Computed values

ordered Si<sub>0.5</sub>Ge<sub>0.5</sub> (Cm, no. 8) (+3% uniaxial strain along [100], other dimensions held) was studied in DFT-PBEsol, where its strain-induced change in total energy equals 9.177 meV atom⁻¹ and its σ<sub>uniaxial</sub> (tensile > 0) equals 4.393 GPa.
Within DFT-PBEsol, CuV<sub>2</sub>O<sub>6</sub> (P-1, no. 2) (+0.75% biaxial strain in the (010) plane) is found to have a highest spin moment of any atom of 0.559 μB and a strain-induced change in total energy of 0.474 meV atom⁻¹. In experiments on CuV2O6 (P-1), the ordered moment is 0.72 μB (for Cu, assuming one of two possible magnetic structures, extrapolated to 0 K, by neutron diffraction, on a powder).